Calculations on Hf$_{3}$TaCN$_{3}$ (space group Pmm2) with optB88-vdW (remark: doubtful: the k-mesh, or the interpolation on it, may be too coarse) yield a near-Fermi-level density of states (DOS, window half-width ≈ 0.2 eV) of 0.304 states/eV per atom.
With PBEsol, we obtain for Y3RuAu2 (space group P4/mmm) (remark: without LO-TO splitting) a highest-frequency Γ mode without LO–TO splitting of 203 cm⁻¹.
Calculations on RhCuAl6 (space group Cmmm) with HSE06 (remark: doubtful: it includes the strain energy of another functional's geometry) yield a heat of formation of -0.36 eV per atom.
As measured, HgS (F-43m) has a highest zone-centre phonon of 177 cm⁻¹ (film, optical spectra). With r2SCAN+D3(BJ), we obtain for β-HgS (space group F$\bar{4}$3m) (remark: without LO-TO splitting) a highest-frequency Γ mode without LO–TO splitting of 164 cm⁻¹.
With r2SCAN, we obtain for YCuIn (space group P6$_{3}$/mmc) a lowest optical phonon frequency at Γ (imaginary shown as negative) of 28.74 cm⁻¹.
Calculations on FrTl$_{2}$NbS$_{4}$ (space group I$\bar{4}$2m) with PET-MAD-S 1.6 (machine-learned potential) yield a heat of formation of -1.03 eV per atom.
With r2SCAN, we obtain for Pb$_{2}$Sn$_{2}$Se$_{2}$STe (space group Cm) (remark: doubtful) a harmonic average of the effective mass of holes over crystal directions of 0.144 m₀.
Calculations on CuGaSn2O6 (space group R3) with PBEsol yield an elastic stiffness constant C$_{33}$ of 202.6 GPa, an elastic stiffness constant C$_{44}$ of 42.92 GPa, a VRH Poisson's ratio of 0.334, a longitudinal sound speed in the polycrystalline material of 5.865 km/s, a v$_{t}$ (polycrystal) of 2.926 km/s and a Θ$_{D}$ (elastic) of 435.0 K.
When Pd2In3 (P-3m1) is measured, the formation enthalpy is -276.2 kJ/mol, or -0.5726 eV/atom (powder, 320 K, liquid-tin solution calorimetry). With WC, we obtain for Pd2In3 (space group P-3m1) a heat of formation of -0.48 eV per atom.
Calculations on BaSr$_{2}$Y$_{4}$O$_{9}$ (space group R3) with GAM yield an electron effective mass m* of 0.46 m₀.
With PBEsol, we obtain for Mg2HgZn2O5 (space group R3m) (at 6 GPa) (remark: without LO-TO splitting) a highest-frequency Γ mode without LO–TO splitting of 628 cm⁻¹.
With r2SCAN, we obtain for Ti$_{5}$AlMo$_{3}$Ni$_{3}$ (space group Cmm2) a heat of formation of -0.28 eV per atom.
With HSE06, we obtain for SrCu$_{2}$Si (space group P6$_{3}$/mmc) (in the unit cell of CaCu$_{2}$Si) a computed E$_{gap}$ of 0.00 eV.
With PBEsol, we obtain for Ta$_{4}$Cr (space group I4/m) a computed E$_{gap}$ of 0.00 eV.
With HSE06, we obtain for K$_{2}$CaTiS$_{4}$ (space group P2/m) (remark: without LO-TO splitting) a highest-frequency Γ mode without LO–TO splitting of 320 cm⁻¹.
Calculations on stannite-type Cu$_{2}$CdSnTe$_{4}$ with BEEF-vdW yield a lowest optical phonon frequency at Γ (imaginary shown as negative) of 37.39 cm⁻¹.